Simulation summary

Compound, Space group, System, Method, Theoretical minimum direct energy gap [eV], experimental value
HfZr2TiO8 (hafnium zirconium titanium oxide), #10, (001)-plane biaxial strain: -1%, r²SCAN, 2.861, -
S, P3221, +1.5% biaxial strain in the (0001) plane, HSE06@PBE, 3.189, -
Mo2S3Te, #156, uniaxially strained by -1.5% along [0001], LDA, 1.022, -
Sn2GeSiO8, #35, (010)-plane biaxial strain: -1.2%, HSE06@PBE, 3.584, -
Al5P2As3, R3m, -, PBEsol, 2.102, -
SnSi5C6, P31m, -, GW (G0W0 from PBE), 3.196, -
Mg2Zn2STe3, #6, (001)-plane biaxial strain: -0.8%, HSE06@PBE, 1.361, -
Sn2S3Se, #11, -2.25% biaxial (001) strain at constant perpendicular cell length, PBE0@PBE, 2.235, -
Cu2TiWO6, R3, -, HSE06, 1.448, -
Sr2PbTi3O9, P4/mmm, at 16 GPa, TPSS, 2.172, -
MgCdZnO3 (magnesium cadmium zinc oxide), #4, -, vdW-DF-C09, 0.967, -
SnSi6Ge7, #146, (0001)-plane biaxial strain: +1.6%, GFN1-xTB (tight binding), 0.939, -
Sn3Si5, P-43m, at 2 GPa, PBEsol, 0.493, -
SnO2, P6222, -, HSE06+D3(BJ)-ATM, 3.801, SnO2 (P42/mnm): band gap 3.59 eV
rhombohedral BTO, -, -, PBEsol, 2.641, "BaTiO3 (tetragonal, P4mm): smallest direct gap 3.13 eV (single crystal, 298 K, from k^2 extrapolation, optical absorption edge)"
AlB3N4, #187, -, GW (G0W0 from PBEsol), 5.259, -
Ga4P3As, #38, pressure: 1.5 GPa, PBE, 1.232, -
Sr2Pb2ZrSnTi2O12, #107, (110)-plane biaxial strain: -2%, PBEsol, 1.851, -
perovskite magnesium metagermanate, #62, (001)-plane biaxial strain: -0.5%, PBEsol, 3.170, "unstrained MgGeO3 (Pbca): optical gap 5.68 eV (polycrystal, 295 K, diffuse reflectance)"
K2Ca2AsBi, P4mm, on the lattice of K2Ca2AsSb, PBE0@PBE, 2.243, -
zinc-blende tin carbide, -, pressure: 8 GPa, PBE, 0.983, -
lead(II) iodide (PbI2), -, 2D form, HSEsol, 3.534, -
CsCaI2Br, #47, (001)-plane biaxial strain: +1%, HSE06@PBE, 4.707, -
GaN5O14, #82, (001)-plane biaxial strain: +3%, rev-vdW-DF2, 1.366, -